Simulation summary

* orthorhombic TiMnPdCd (Pmmm), -1.5% biaxial strain in the (010) plane: DFT (PBEsol) (remark: doubtful) density of states within about 0.2 eV of the Fermi level 0.831 states/eV per atom, mean Fermi velocity 2.474 10⁵ m/s, spin polarisation near the Fermi level -55.35 %, largest spin moment on one atom 2.339 μB, energy relative to the unstrained cell 3.654 meV/atom, mean in-plane stress, positive in tension -2.670 GPa
* LaFeO3 (Pm-3m), on the lattice of LaAlO3: DFT (PBEsol) density of states within about 0.2 eV of the Fermi level 0.504 states/eV per atom, spin polarisation near the Fermi level -67.23 %, largest spin moment on one atom 2.257 μB; vs measured: unstrained LaFeO3 (Pnma): ordered moment = 4.4 μB (for Fe, 110 K, neutron powder diffraction)
* cubic Mn3Si (Fm-3m): DFT-LDA density of states within about 0.2 eV of the Fermi level 1.220 states/eV per atom, mean Fermi velocity 1.727 10⁵ m/s, spin polarisation near the Fermi level 45.98 %, largest spin moment on one atom 1.617 μB; vs measured: ordered moment = 0.19 μB (D0_3, for Mn, 4.2 K, B/D sites)
* rhombohedral Pd3PtTe6 (R3m): MS-PBEl density of states within about 0.2 eV of the Fermi level 0.367 states/eV per atom